First-principles data

Formula, System, Theory, Volume [Å³ per atom], experiment
rutile-type silicon(IV) oxide, under 8 GPa, PET-OMat-S+D3(BJ) (machine-learned potential), 7.7, SiO2 (P42/mnm) at ambient pressure: volume 7.79 Å³/atom (diffraction)